Simulation summary

SiGe in Ama2 / PET-MAD-S 1.6 (machine-learned potential) / cell volume per atom 21 Å^3/atom
Al4SbAs3 in P-43m / DFT-r2SCAN / cell volume per atom 24 Å^3/atom
orthorhombic Ta2O5 in Cmmm, No. 65 / DFT-PBEsol / cell volume per atom 14 Å^3/atom; vs experiment: Ta2O5 (Pmmm): volume 12.73 Å³/atom (diffraction)
tetragonal BaPd2PSb in P4mm, No. 99 / DFT-PBEsol / cell volume per atom 23 Å^3/atom
monoclinic AlCu in C2/m, No. 12 / EAM (force field) / cell volume per atom 13 Å^3/atom
trigonal In2SeS in P-3m1, No. 164 / PBE+D3 / cell volume per atom 29 Å^3/atom
SnSSe in P63mc / rev-vdW-DF2 / cell volume per atom 25 Å^3/atom
monoclinic TaNbC2 in C2/m, No. 12 / DFT-PBE / cell volume per atom 11 Å^3/atom
monoclinic HfTiO4 in Pc, No. 7 / MACE-MPA-0+D3(BJ) (machine-learned potential) / cell volume per atom 11 Å^3/atom
cubic AlSb in F-43m, No. 216 / PET-OMAD-S (machine-learned potential) / cell volume per atom 29 Å^3/atom; vs experiment: volume 28.86 Å³/atom (diffraction)
trigonal InAsCrO6 in P312, No. 149 / MACE-MPA-0 (machine-learned potential) / cell volume per atom 11 Å^3/atom
GeSi3 in P3m1 / PET-OMat-S (machine-learned potential) / cell volume per atom 21 Å^3/atom
monoclinic MnVInB2 in C2/m, No. 12 / SevenNet-0 (machine-learned potential) (remark: doubtful: it relaxed to a cell whose proportions differ from the given one's by over 8%) / cell volume per atom 11 Å^3/atom
Al in Fm-3m / DFT-PBE / cell volume per atom 17 Å^3/atom; vs experiment: volume 16.60 Å³/atom (diffraction)
α-ZrSi / MACE-MPA-0 (machine-learned potential) / cell volume per atom 18 Å^3/atom; vs experiment: volume 17.41 Å³/atom (diffraction)
hexagonal delafossite CuScO2 / rigid-ion Morse (force field) / cell volume per atom 13 Å^3/atom; vs experiment: volume 12.79 Å³/atom (250 K, diffraction)